PBEsol run on Mo₂N₃Ta [P3̄m1], at 9 GPa finished: atomic volume = 10 Å³ per atom
PET-OMat-S (machine-learned potential) run on AlGa₂N₃ [P6₃mc] finished: atomic volume = 11 Å³ per atom
PBEsol run on BaNiO₆SnW [F4̄3m] finished: atomic volume = 13 Å³ per atom
PBEsol run on 4H-silicon carbide, at 2.5 GPa finished: atomic volume = 10 Å³ per atom [lab value: SiC (R3m) at ambient pressure: volume = 10.33 Å³/atom (diffraction)]